DFT results

With GFN1-xTB (tight binding), we obtain for tetragonal HfZr3S8 in P-4m2, #115 (at 6 gigapascals) a calculated band gap of 0.45 eV.
Experiment gives ThO2 (Fm-3m) an electronic permittivity of 4.3 (square of refractive index above lattice frequencies) and a refractive index of 2.1113 (at 589 nm). With GGA-PBEsol, we obtain for ThO2 in Fm-3m a lowest optical phonon at the zone centre (negative if imaginary) of 282.9 cm⁻¹, a mean electronic relative permittivity of 4.879, a long-wavelength refractive index (mean over directions) of 2.209 and a birefringence (extraordinary less ordinary index) of 0.000.
Calculations on PbZrO3 in Amm2 (-2.4% biaxial strain in the (001) plane) with PET-MAD-S 1.6 (machine-learned potential) yield an energy relative to the unstrained cell of 14.94 meV/atom and a mean in-plane stress, positive in tension of -6.967 GPa.
With DFT-LDA, we obtain for orthorhombic Ir4CoCu4Al7 in Cmm2, #35 ((100)-plane biaxial strain: -2.25%, cell clamped out of plane) a net moment of 0.11 μB per atom.
With GGA-PBE, we obtain for Ba2FeTaO6 in P4/mmm (spins ferromagnetic) a density of states within about 0.4 eV of the Fermi level of 0.188 states/eV per atom, a spin polarisation near the Fermi level of -48.42 % and a largest spin moment on one atom of 3.576 μB.
In experiments on unstrained CrP (Pnma), the volume is 12.47 Å³/atom (diffraction). With PET-OMat-S (machine-learned potential), we obtain for MnP-type chromium phosphide (-1.5% isotropic strain within the (100) plane) a volume of 11.9 Å³ per atom.
With r²SCAN, we obtain for orthorhombic SrSnS3 in Pnma, #62 (remark: doubtful: it includes the strain energy of another functional's geometry) an energy of formation of -1.22 eV per atom.
Calculations on Ti2Mo2C3Si in P63/mmc (-1.6% biaxial strain in the (0001) plane) with GGA-PBE yield a strain normal to the (0001) plane of 1.242 %.
With DFT-LDA, we obtain for trigonal Ge2SbAlTe5 in P3m1, #156 (ordered, space group P3m1, 10% unlike pairs) a density of states within about 0.4 eV of the Fermi level of 0.348 states/eV per atom.
Calculations on K3TaNb2O9 in Amm2 (+4.5% biaxial strain in the (100) plane) with r²SCAN yield a calculated smallest direct gap of 3.514 eV.
With PBE+D3(BJ), we obtain for orthorhombic Ag3AuCu2Sn2 in Amm2, #38 (-2.25% isotropic strain within the (001) plane) a density of states within about 0.2 eV of the Fermi level of 0.259 states/eV per atom.
With GGA-PBEsol, we obtain for cubic RhCo3 in Pm-3m, #221 a net moment of 1.48 μB per atom.
With GGA-PBE, we obtain for monoclinic HfZrCN in P2_1/m, #11 (strained +3.38% in shear between [100] and [010]) a calculated band gap of 0.00 eV.
Calculations on a sheet of In3GaTe4 with MS2 yield a calculated smallest direct gap of 1.747 eV.
Calculations on rhombohedral Al8C4S3O in R3m, #160 (+1.5% isotropic strain within the (0001) plane) with GGA-PBEsol yield a mean electron mass of 0.30 electron masses.
Measurements on Pt3Fe (Pm-3m) find an ordered moment of 3.3 μB (for Fe, neutron diffraction). With r²SCAN, we obtain for L12 Pt3Fe in Pm-3m a density of states within about 0.2 eV of the Fermi level of 0.740 states/eV per atom, a mean Fermi velocity of 4.264 10⁵ m/s, a spin polarisation near the Fermi level of -23.71 % and a largest spin moment on one atom of 3.512 μB.
With GGA-PBEsol, we obtain for monoclinic HfTi2GeO8 in Pm, #6 a lattice constant a of 6.067 Å, a lattice constant b of 3.800 Å, a lattice constant c of 8.954 Å, a density of 3.820 g/cm³, a mean distance to the nearest neighbour of 1.841 Å and a β of the conventional cell of 90.02 °.
In the lab, ZnS (F-43m) shows a highest zone-centre phonon of 277 cm⁻¹ (Raman scattering at room temperature). Calculations on zincblende zinc sulfide with DFT-LDA (remark: without LO-TO splitting) yield a top optical phonon of 292 cm⁻¹.
With PET-MAD-S 1.6 (machine-learned potential), we obtain for monoclinic HfTi3O8 in C2/m, #12 a volume of 10.9 Å³ per atom.
With PET-OMAD-S (machine-learned potential), we obtain for rhombohedral Na2HfMoO6 in R3, #146 a volume of 12.0 Å³ per atom.
As measured, AlGaO3 (alloy, R-3c) has a band gap of 6.45 eV (film, XPS energy-loss onset). With PBE0, we obtain for rhombohedral AlGaO3 in R3c, #161 ((0001)-plane biaxial strain: +3.6%, cell clamped out of plane) a calculated smallest direct gap of 5.906 eV.
Calculations on rhombohedral Y2ScGaN4 in R3m, #160 with GGA-PBEsol yield an elastic constant C33 of 361.0 GPa, an elastic constant C44 of 85.46 GPa, a Poisson's ratio (Hill average) of 0.311, a longitudinal speed of sound in a polycrystal of 7.056 km/s, a transverse speed of sound in a polycrystal of 3.694 km/s and an elastic Debye temperature of 533.5 K.
Calculations on orthorhombic Pb2SnTiO6 in Pmm2, #25 with GGA-PBE yield a volume of 13.8 Å³ per atom.
Calculations on trigonal Zn2SeS in P3m1, #156 (uniaxial [11-20] strain of +1%) with r2SCAN+D3(BJ)-ATM yield a static permittivity of 8.8.
Calculations on orthorhombic TaSbO5 in Cmmm, #65 with PBE0@PBE yield a calculated smallest direct gap of 2.618 eV.
Calculations on orthorhombic AlB3N4 in Imm2, #44 (at 3 gigapascals) with rev-vdW-DF2 (remark: doubtful) yield a mean electron mass of 1.77 electron masses.
Calculations on rock-salt InN in Fm-3m with GGA-PBEsol yield a shear modulus (Hill average) of 104.8 GPa, a Young's modulus (Hill average) of 263.2 GPa, an elastic constant C11 of 286.8 GPa, an elastic constant C12 of 126.1 GPa, an elastic constant C44 of 125.1 GPa and a density of states within about 0.2 eV of the Fermi level of 0.009 states/eV per atom.
As measured, ZnO (P63mc) has a band gap of 3.2 eV (300 K). With DFT-LDA, we obtain for rocksalt zinc oxide a calculated band gap of 0.81 eV.
With GGA-PBE, we obtain for orthorhombic SnSiO4 in Pmmm, #47 (at 20 gigapascals) a calculated band gap of 2.37 eV.
Calculations on SnGeSi6 in P3m1 with HSE yield a calculated band gap of 0.43 eV.
Calculations on Cs3YBr6 in Fm-3m (at 3 GPa) with PBE0 yield a calculated band gap of 6.26 eV.
Calculations on trigonal Cd2ZnS2Se in P3m1, #156 with r²SCAN yield a calculated band gap of 1.48 eV.